[PBEsol] tistarite (Ti2O3), (0001)-oriented surface, 9.3 Å thick film: electron work function = 3.20 eV; vs observed: Ti2O3 (R-3c): work function 3.9 eV (single crystal, (10-12) face, UHV cleaved)
[PBE] PtNi3, film, in (111) orientation,, about 8 Å thick, with manganese in place of the outermost platinum: electron work function = 4.92 eV
[revPBE] FeN, film, in (110) orientation,, ~9 Å thick: electron work function = 4.86 eV
[PBE] O2-type LiCoO2(11-20), 7.0 Å thick film: electron work function = 4.35 eV; vs observed: LiCoO2 (R-3m): work function 4.36 eV (p-type)
[PBE] Ni2Cu5(100) in C2/m, 7.9 Å thick film: electron work function = 4.59 eV
[PBE] B31 NiSi(001), 8.3 Å thick film: electron work function = 4.25 eV; vs observed: NiSi (Pnma): work function 4.82 eV
[PBE] PbSe, (110) film, about 15 Å thick, with Ge for the outermost Pb: electron work function = 4.94 eV
[r²SCAN+D4] Cd5S3Se2 in R-3m, (11-20) surface, 5.9 Å film: electron work function = 5.03 eV
[vdW-DF-cx] NbSSe in R3m, atomically thin sheet, 4 layers thick (remark: doubtful): electron work function = 5.86 eV
[PBE+D4] Au in Fm-3m, (111) surface, 7.1 Å film: electron work function = 5.21 eV; vs observed: work function 5.5 eV ((111) face, two-photon photoemission)
[r²SCAN+D3(BJ)-ATM] NbW2S3Se3 in Cm, atomically thin sheet, 1-layer slab: electron work function = 5.63 eV
[PBE] CoNiSi4 in R-3m, (11-20) surface, 3.8 Å film: electron work function = 4.64 eV